DFT results

| formula | symmetry | system | functional | result | experimental value |
|---|---|---|---|---|---|
| Cr₂GaO₈Ta | Cmmm | - | DFT (r2SCAN) | maximum magnetic moment on an individual atom 1.83 μB; μ_0M_s 0.38 T; modulus of the electron spin polarization P(E_F) 100 %; energy change from FM to the most stable non-FM ordering 20 meV per magnetic atom | - |
| AlKTe₂ | C2/c | - | DFT (r2SCAN) | E_form -0.95 eV per atom | - |
| LiAgF4 | P21/c | - | hybrid DFT (HSE06) | computed E_gap 3.20 eV | - |
| Cd₃Ga₁₂O₂₄V₂ | P1 | - | r²SCAN+U | D_calc 6.03 g/cm3; energy relative to the most stable decomposition products 85 meV atom⁻¹ | - |
| Ca2Ge3O8 | C2/m | - | hybrid DFT (HSE06) | volume per atom 11.6 Å³ per atom | - |
| diamond (C) | - | - | DFT (r2SCAN) | E_form 0.11 eV per atom | formation enthalpy 1.895 kJ/mol (diamond, 298 K, relative to graphite) |
| KPO2F2 | P21/m | - | DFT (PBE) | volume per atom 18.1 Å³ per atom | KPO2F2 (Pnma): volume 15.87 Å³/atom (diffraction) |
| Cl₃N₂Re | Cm | - | r²SCAN+rVV10 | E_form -0.56 eV per atom | - |
| Li4YScSi4 | P4/mmm | - | DFT (PBE) | volume per atom 17.2 Å³ per atom | - |
| Cl₇Fe₂Mn | P1̄ | transition: Curie | r²SCAN+rVV10 fit to orders, mean field | mean-field Curie temperature from energy mapping 594 K | - |
| Ca₂FeO₆Sb | P2₁/c | - | DFT (r2SCAN) | total magnetic moment per atom 0.00 μ_B/atom | - |
| K2Mn2OS2 | I4/mmm | - | r²SCAN+rVV10 | D_calc 3.26 g/cm3; energy relative to the most stable decomposition products 61 meV atom⁻¹; cohesive energy 3.99 eV per atom | - |
| CuLiMoO₄ | I4̄ | - | DFT (PBE) | E_form -1.70 eV per atom | - |
| S₃SnTi | P2₁/m | - | r²SCAN+rVV10 | volume per atom 22.7 Å³ per atom | - |
| BO₄Ta | I4₁/amd | - | hybrid DFT (HSE06) | Heyd–Scuseria–Ernzerhof (HSE06) bulk modulus B 303 GPa; shear modulus (HSE06) 174 GPa; HSE06 Young's modulus 437 GPa | - |
| BiNaO₂ | Pm | - | HSE06+D3 | total magnetic moment per atom 0.00 μ_B/atom | - |
| ScCo4Si2 | P42/mnm | - | DFT (r2SCAN) | total magnetic moment per atom 0.80 μ_B/atom | - |
| ThPtGe | P63mc | - | PBEsol, harmonic | lowest Γ-point optical phonon frequency (PBEsol, negative if imaginary) 74 cm^-1; highest Γ-point phonon frequency without LO-TO splitting (PBEsol) 217 cm^-1; min ω_ph(q) over cell-doubling q (PBEsol, < 0 if imaginary) 38 cm^-1; GGA-PBEsol frequency of the leading phonon instability (negative, 0 if absent) 0 cm^-1; PBEsol highest phonon frequency ω_max 237 cm^-1; mean vibrational frequency calculated with the PBEsol functional 118 cm^-1 | - |
| Ag₃PS₄ | Pmn2₁ | - | r²SCAN+rVV10 | volume per atom 20.9 Å³ per atom | volume 21.32 Å³/atom (diffraction) |
| Ga₁₃Nb₅ | Cmmm | - | DFT (PBE) | volume per atom 16.3 Å³ per atom | volume 15.99 Å³/atom (diffraction) |
| BrHgI | P2₁ | - | r²SCAN+D4 | E_form -0.44 eV per atom | - |
| F₄K₂Zn | I4/mmm | - | r²SCAN+rVV10 | E_form -2.91 eV per atom | - |
| CsCuTe | Pnma | - | DFT (r2SCAN) | E_form -0.71 eV per atom | - |
| V2Si2B2O8(BO3) | R32 | - | DFT (PBE) | D_calc 3.45 g/cm3; energy relative to the most stable decomposition products 90 meV atom⁻¹; cohesive energy 6.42 eV per atom; total DOS at the Fermi energy 0.18 per eV per atom | - |
| Sc3OsC4 | Immm | - | DFT (PBE) | total magnetic moment per atom 0.00 μ_B/atom | - |
| As₂Ba₂Mn | Ibam | - | DFT (PBE) | volume per atom 30.8 Å³ per atom | - |
| Al₂BaCsSi₂ | P3̄m1 | - | DFT (r2SCAN) | E_form -0.27 eV per atom | - |
| BaThS5 | Pmmm | - | DFT (r2SCAN) | computed E_gap 0.00 eV | - |
| NiSbYb half-Heusler | - | - | r²SCAN+U | total-energy difference between valence configurations (trivalent minus divalent) -0.51 eV per ion; relative volume decrease for the 2+ → 3+ valence transition 6.1 % | - |
| BaHMgP | P4/nmm | - | DFT (r2SCAN) | D_calc 3.63 g/cm3; energy relative to the most stable decomposition products -26 meV atom⁻¹; cohesive energy 3.34 eV per atom | - |
| Cl₆CuK₂Pb | P2₁/c | - | hybrid DFT (HSE06) | computed E_gap 1.61 eV | - |
| AgAsF₆ | R3̄ | - | DFT (r2SCAN) | E_form -2.08 eV per atom | - |